Compound, Space group, System, lab value, Method, Remark, Result
orthorhombic MoO9W2, "Cmmm, orthorhombic", -, -, DFT-PBEsol, doubtful: the gap is so narrow that the bands may be inverted, hole mass (harmonic mean over directions) 1.845 m_e
monoclinic GaInO3, "C2/m, monoclinic", at a pressure of 8 GPa, GaInO3 (P63/mmc) at ambient pressure: volume = 11.42 Å³/atom (diffraction), DFT-PBEsol, -, volume 11 Å³ per atom
CdZnTe2, P-4m2, +1.2% biaxial strain in the (110) plane, -, DFT-PBEsol, without LO-TO splitting, top optical phonon 170 cm⁻¹
orthorhombic ordered GeSe0.5Te0.5, "Pmn21, orthorhombic", -, -, DFT (LDA), -, energy of formation -0.1 eV per atom
Rh3Co3Al2, P-6m2, -, -, DFT-PBEsol, -, spin polarisation near the Fermi level -41.57 %; largest spin moment on one atom 1.486 μB
GaBAsP, R3m, +1.5% uniaxial strain along [1-100], -, GW (G₀W₀@PBE), -, calculated smallest direct gap 1.819 eV
rhombohedral Al2NP, "R-3m, rhombohedral", -, -, PET-OMAD-S (machine-learned potential), -, energy of formation -0.6 eV per atom
Ta3As5, Pmmm, at 8 GPa, -, SCAN, -, density of states within about 0.2 eV of the Fermi level 0.513 states/eV per atom
trigonal CuInPd, "P3m1, trigonal", at the lattice parameters of AuCuIn, -, DFT-PBE, -, density of states within about 0.2 eV of the Fermi level 0.377 states/eV per atom
trigonal O2Ti, "P3221, trigonal", -, O2Ti (P42/mnm): volume = 10.41 Å³/atom (diffraction), DFT-PBEsol, -, volume 20 Å³ per atom
rhombohedral ordered Mg0.5Zn0.5O, "R-3m, rhombohedral", -, -, SCAN, doubtful: it includes the strain energy of another functional's geometry, energy relative to the Pmn21 structure 5.92 meV/atom
orthorhombic HgSeSnTe, "Pmm2, orthorhombic", -3% axial strain along [001] at fixed cross-section, -, PW91, -, density of states within about 0.2 eV of the Fermi level 0.205 states/eV per atom; mean Fermi velocity 6.821 10⁵ m/s
TaSiC2, P63mc, -, -, DFT-PBEsol, -, volume 12 Å³ per atom
Co2TaO4, Imma, -, -, PET-OMat-S (machine-learned potential), -, lowest optical phonon at the zone centre (negative if imaginary) -33.51 cm⁻¹
Mn6IrPd, P-6m2, +1.6% uniaxial strain along [0001], -, PET-OMAD-S (machine-learned potential), -, volume 11 Å³ per atom
hexagonal CCaFKO3, "P-6m2, hexagonal", under biaxial strain of -1% in the (0001) plane, "unstrained CCaFKO3 (P-6m2): a = 5.101, c = 4.455 Å (295 K, diffraction)", DFT-r2SCAN, -, lattice constant a 5.035 Å; lattice constant c 4.490 Å; density 2.665 g/cm³; mean distance to the nearest neighbour 1.773 Å; shortest distance from K to its first shell of neighbours 2.767 Å; longest distance from K to its first shell of neighbours 2.907 Å
rhombohedral AsB2Sb, "R3m, rhombohedral", +2% axial strain along [0001] at fixed cross-section, -, MACE-MPA-0+D3(BJ) (machine-learned potential), -, "energy relative to the unstrained cell 4.936 meV/atom; uniaxial stress, positive in tension 4.872 GPa"
tetragonal ordered MgS0.5Te0.5, "P4/mmm, tetragonal", -, -, DFT-PBEsol, -, calculated band gap 1.0 eV
rhombohedral ordered Ga0.5Al1.5O3, "R3, rhombohedral", [1-100]–[11-20] shear strain: +6.75%, -, PBE+D3, doubtful: it includes the strain energy of another functional's geometry, energy relative to the unstrained cell 17.36 meV/atom
orthorhombic ordered NbTi3Si3.5Ge0.5, "Pmmm, orthorhombic", -, -, optB88-vdW, -, density of states within about 0.4 eV of the Fermi level 0.615 states/eV per atom
tetragonal C2TaZr, "P4/mmm, tetragonal", -, -, DFT-r2SCAN, -, energy of formation -0.9 eV per atom
WO3, Pbca, -, WO3 (P21/c): volume = 13.24 Å³/atom (diffraction), r2SCAN+rVV10, -, volume 13 Å³ per atom
rock-salt HLi, -, -, volume = 8.45 Å³/atom (diffraction), DFT-r2SCAN, -, volume 8 Å³ per atom
monoclinic ordered Mg0.25Cd0.25Zn0.5Se, "Pm, monoclinic", under biaxial strain of +0.8% in the (001) plane, -, PET-MAD-S 1.6+D3(BJ) (machine-learned potential), -, "energy relative to the unstrained cell 0.860 meV/atom; mean in-plane stress, positive in tension 0.715 GPa"